| compound | space group | system | method | remark | result | expt. |
|---|---|---|---|---|---|---|
| TbRu2CP | Cmcm | - | GGA-PBEsol | - | electronic density of states near the Fermi level (within about 0.2 eV) 1.716 states/eV per atom; spin polarisation near the Fermi level -79.95 %; highest spin moment of any atom 5.769 μ_B | - |
| CrTi2NbN4 | I-4m2 | - | GGA-PBEsol | - | electronic density of states near the Fermi level (within about 0.2 eV) 0.500 states/eV per atom; spin polarisation near the Fermi level 15.40 %; highest spin moment of any atom 2.273 μ_B | - |
| MnRu | Pm-3m | at the lattice parameters of MnFe | r2SCAN meta-GGA | - | electronic density of states near the Fermi level (within about 0.2 eV) 0.462 states/eV per atom; Fermi velocity averaged over the Fermi surface 6.371 10⁵ m/s; spin polarisation near the Fermi level 64.06 %; highest spin moment of any atom 3.132 μ_B | - |
| ScTaNi4Ga2 | P-6m2 | - | DFT-LDA | - | electronic density of states near the Fermi level (within about 0.2 eV) 0.617 states/eV per atom | - |
| Ni4In3Sn2Sb | P3m1 | under biaxial strain of -2.4% in the (0001) plane | r2SCAN-L | - | electronic density of states near the Fermi level (within about 0.2 eV) 0.367 states/eV per atom | - |
| CaAg2Si2 | I4/mmm | under biaxial strain of -2.4% in the (100) plane | OFR2 | - | electronic density of states near the Fermi level (within about 0.2 eV) 0.276 states/eV per atom | - |
| hexagonal HfB2 | - | +3% uniaxial deformation along [0001], cell otherwise fixed | TPSS | - | electronic density of states near the Fermi level (within about 0.2 eV) 0.101 states/eV per atom; strain-induced change in total energy 12.21 meV per atom; σ_uniaxial (tensile > 0) 13.01 GPa | - |
| B19 TiAu | - | +1.5% [010] uniaxial strain | GGA-PBEsol | - | electronic density of states near the Fermi level (within about 0.2 eV) 0.972 states/eV per atom; Fermi velocity averaged over the Fermi surface 3.039 10⁵ m/s; spin polarisation near the Fermi level 10.29 %; highest spin moment of any atom 0.464 μ_B; strain-induced change in total energy 1.050 meV per atom; σ_uniaxial (tensile > 0) 1.221 GPa | TiAu (Pmma): ordered moment 0.15 μB (for Ti, at 2 K, by neutron diffraction, on a polycrystal) |
| Sc2Pd2Pb | P4/mbm | under biaxial strain of +1.5% in the (110) plane | r2SCAN meta-GGA | - | electronic density of states near the Fermi level (within about 0.2 eV) 0.518 states/eV per atom; mean biaxial stress (tension positive) 2.062 GPa | - |
| Hf3In2 | R-3m | under an applied pressure of 2 GPa | LAK | - | electronic density of states near the Fermi level (within about 0.2 eV) 0.807 states/eV per atom | - |
| PtLi8 | I4/mmm | under biaxial strain of -3.6% in the (001) plane | DFT-LDA | - | electronic density of states near the Fermi level (within about 0.2 eV) 0.400 states/eV per atom | - |
| YFe2C2 | I4/mmm | at the lattice parameters of LaFe2C2 | HSE06 hybrid DFT | - | electronic density of states near the Fermi level (within about 0.2 eV) 0.277 states/eV per atom | - |
| FeCo3Al2 | P4/mmm | +1% uniaxial deformation along [001], cell otherwise fixed | PBEsol+SOC | - | electronic density of states near the Fermi level (within about 0.2 eV) 0.404 states/eV per atom; highest spin moment of any atom 2.769 μ_B; largest orbital moment magnitude on any atom 0.051 μ_B | - |
| Ta4SnC2Se | P-6m2 | - | GGA-PBEsol | - | electronic density of states near the Fermi level (within about 0.2 eV) 0.356 states/eV per atom | - |
| CoNi5Cu4 | P4/mmm | - | SCAN+rVV10 | doubtful: the average over energy may be far from the value at the Fermi level itself, and can even change the other way | electronic density of states near the Fermi level (within about 0.2 eV) 0.790 states/eV per atom | - |
| FeB | Pnma | - | GGA-PBEsol | - | electronic density of states near the Fermi level (within about 0.2 eV) 0.802 states/eV per atom; spin polarisation near the Fermi level -76.74 %; highest spin moment of any atom 1.164 μ_B; MCA energy (positive for easy-axis anisotropy) 0.009 meV per atom; magneto-crystalline anisotropy energy (MAE) per volume (positive values favour an easy axis) 0.181 MJ/m³; orbital part of the moment on the most strongly magnetic element 0.025 μ_B | ordered moment 1.1 μB (for Fe, 4 K, magnetisation), magnetic anisotropy constant 0.4 MJ/m³ (an effective constant for the orthorhombic crystal, at room temperature) |
| K2N2Cl | C2/m | +2.25% [100] uniaxial strain | DFT-LDA | - | electronic density of states near the Fermi level (within about 0.2 eV) 0.488 states/eV per atom; strain-induced change in total energy 0.667 meV per atom; σ_uniaxial (tensile > 0) 0.414 GPa | - |
| Ga4NAs3 | Cm | at 10 GPa | DFT-LDA | - | electronic density of states near the Fermi level (within about 0.2 eV) 0.046 states/eV per atom | - |
| Ti3V3C4 | P3m1 | - | HSE06 hybrid DFT | - | electronic density of states near the Fermi level (within about 0.2 eV) 0.293 states/eV per atom; spin polarisation near the Fermi level 15.31 %; highest spin moment of any atom 0.949 μ_B | - |
| Ti5Cu4Al | P4/mmm | at the lattice parameters of Ti5Ru4Al | GGA-PBEsol | - | electronic density of states near the Fermi level (within about 0.2 eV) 0.984 states/eV per atom; spin polarisation near the Fermi level -7.37 %; polycrystalline shear modulus in the Voigt-Reuss-Hill approximation 36.35 GPa; Young's modulus (Voigt–Reuss–Hill average) 100.2 GPa; C11 156.5 GPa; C12 122.2 GPa | - |
| Y2PdAg | Fm-3m | - | r2SCAN meta-GGA | - | electronic density of states near the Fermi level (within about 0.2 eV) 0.674 states/eV per atom; Fermi velocity averaged over the Fermi surface 5.708 10⁵ m/s; polycrystalline shear modulus in the Voigt-Reuss-Hill approximation 29.07 GPa; Young's modulus (Voigt–Reuss–Hill average) 78.20 GPa; C11 122.4 GPa; C12 64.91 GPa | - |
| 211 MAX phase Nb2AlC | - | shear strain of +3.6% between the [1-100] and [11-20] directions | LAK | - | electronic density of states near the Fermi level (within about 0.2 eV) 0.351 states/eV per atom | - |
| hexagonal Cr2N | - | - | vdW-DF-cx | - | electronic density of states near the Fermi level (within about 0.2 eV) 1.024 states/eV per atom | - |
| InGeP | R3m | - | r2SCAN+D3(BJ) | - | electronic density of states near the Fermi level (within about 0.2 eV) 0.287 states/eV per atom; Fermi velocity averaged over the Fermi surface 8.161 10⁵ m/s | - |